Simulation summary

β-MoSi2, +3.6% shear strain between [1-100] and [0001] / PET-OMAD-S (machine-learned potential) (remark: without LO-TO splitting) / highest phonon wavenumber at q = 0 (without LO–TO splitting): 404 cm-1 [expt.: unstrained MoSi2 (I4/mmm): highest zone-centre phonon = 440 cm⁻¹ (Raman scattering)]
SnCoMnTi [F-43m] / DFT (r2SCAN) / lowest ω_opt(Γ) (< 0 if imaginary): 230.6 cm-1
Mg2CdHg2Te5 [R3m] / hybrid DFT (HSE06) / theoretical direct band gap: 0.901 eV
GaNaO2 [I-42d] / hybrid DFT (HSE06) / E_form: -2.0 eV per atom